First-principles data

ordered Sc0.25Al0.75N (P3m1) by DFT (LDA) (remark: doubtful: it includes the strain energy of another functional's geometry) => energy of formation -1.72 eV per atom
MnFeCo2Ni4 (Pmm2), +2.4% uniaxial strain along [001] by MEAM (force field) => energy relative to the unstrained cell 3.245 meV/atom, uniaxial stress, positive in tension 3.893 GPa
InN (indium(III) nitride) by DFT-PBEsol (remark: doubtful) => shear modulus (Hill average) 52.37 GPa, Young's modulus (Hill average) 139.2 GPa, elastic constant C11 212.7 GPa, elastic constant C12 108.8 GPa, elastic constant C13 89.26 GPa, elastic constant C33 221.1 GPa [measured: C12 104 GPa (wurtzite, 300 K); InN (P63mc): C11 225 GPa (film, grazing-incidence inelastic x-ray scattering), C13 108 GPa (film, grazing-incidence inelastic x-ray scattering), C33 265 GPa (film, grazing-incidence inelastic x-ray scattering)]
Au2In3Sn (R3m), +0.5% uniaxial strain along [1-100] by DFT-PBEsol => calculated band gap 0.00 eV
cinnabar-type cadmium telluride, on the lattice of HgTe by DFT-PBEsol => elastic constant C44 19.75 GPa, Poisson's ratio (Hill average) 0.276, longitudinal speed of sound in a polycrystal 2.900 km/s, transverse speed of sound in a polycrystal 1.614 km/s, elastic Debye temperature 172.3 K [measured: unstrained CdTe (sphalerite, F-43m): Debye temperature 158 K (best fit to thermal property data); unstrained CdTe (zincblende, F-43m): Poisson's ratio 0.41, longitudinal speed of sound 3.4 km/s (300 K), transverse speed of sound 1.7 km/s (300 K)]
SbNbC2, sheet, -2.4% uniaxial strain in its plane, at right angles to a shortest lattice vector by DFT-PBEsol (remark: doubtful) => electron affinity 5.17 eV
NbSn2S5Se (P3m1) by PET-OMAD-S (machine-learned potential) (remark: doubtful: it includes the strain energy of another functional's geometry) => energy of formation -0.59 eV per atom
BaSnTi2O6 (P4/mmm) by GW (G0W0@PBE) => calculated smallest direct gap 2.833 eV